Simulation summary

When CuZn7Ni8O16 [C2/m] is calculated with r2SCAN+U, the volume is 9.4 Å³/atom. We ran r2SCAN+rVV10 on a (0001)-oriented Ba2PdZn surface [R3m, rhombohedral] and found that its surface energy is 0.30 J/m2. We ran r²SCAN on AcMg4Pd2 [P42/mnm, tetragonal] and found that its bulk modulus is 62 GPa. When SmBiS3 [P21/m] is calculated with r2SCAN+rVV10, the volume is 23.5 Å³/atom. We ran r²SCAN on wurtzite-stannite Cu2MgSiS4 and found that its calculated band gap is 2.22 eV. In experiments on Cu2MgSiS4 (Pmn21), the band gap is 3.2 eV (powder, UV/Vis/NIR diffuse reflectance). We ran r²SCAN on hexagonal Laves phase ScRu2 and found that its elongation of the equilibrium shape is 1, its flatness of the equilibrium shape is 1.03, its share of the equilibrium shape on its main form of face is 26 %, its mean surface energy of the equilibrium shape is 2.328 J/m², its formation energy of a 5 nm particle is -0.118 eV per atom and its sphericity of the equilibrium shape is 0.98. When a (11-20)-oriented Cd2Ga2O5 surface [R3m, rhombohedral] is calculated with the study of adsorption in HSE06+D4 (starting from r2SCAN's structures) (remark: at this coverage), the adsorption energy of H by HSE06+D4 is -1.026 eV. We ran r²SCAN on a (21-31)-oriented Ag6TcF12 surface [R-3, rhombohedral] and found that its surface energy is 0.29 J/m2. We ran HSE06 on Sr2IrO5 [Pnma] and found that its calculated least direct gap is 1.98 eV. We ran r2SCAN+U on Ba8Ni7SnF32 [P1, triclinic] and found that its shear modulus is 27 GPa and its Young's modulus is 71 GPa. We ran RPBE on the (0001) surface of Ca6Co6IBr2 [P-6m2] and found that its adsorption energy of H by RPBE is -0.26 eV, its adsorption energy of S by RPBE is -0.987 eV and its adsorption energy of H less that of S by RPBE is 0.73 eV. When Cu on Cd's site in MgCdS2 [P-4m2] is calculated with r2SCAN, against HSE06's band edges, the defect's donor level, below the conduction-band bottom is 2.76 eV, the defect's acceptor level, above the valence-band top is 1.57 eV and the defect's deepest level, from the nearer band edge is 1.57 eV. When Li7Ti7Nb5O30 [P3] is calculated with r2SCAN+rVV10, the shear modulus is 67 GPa and the Young's modulus is 171 GPa. We ran a calculation of effective masses (r2SCAN on HSE06+D3's structure, without spin-orbit coupling) on orthorhombic Cu2ZnGeS4 and found that its distance from the electrons' edge to the other spin's is 0.00 eV, its electrons' distance to the next band at their edge is 0.48 eV, its holes' least distance to the next band, among the states near their edge is 0.13 eV, its hole mass in the lightest direction is 0.42 mₑ, its hole mass in the heaviest direction is 2.39 mₑ and its distance from the holes' edge to the other spin's is 0.00 eV. We ran PBEsol on a (11-1)-oriented BiScO4 surface [P2/c, monoclinic] and found that its surface energy is 1.00 J/m2. We ran r2SCAN+rVV10 on the (0001) surface of Hf2CS MAX phase [P63/mmc] and found that its surface energy is 1.91 J/m2.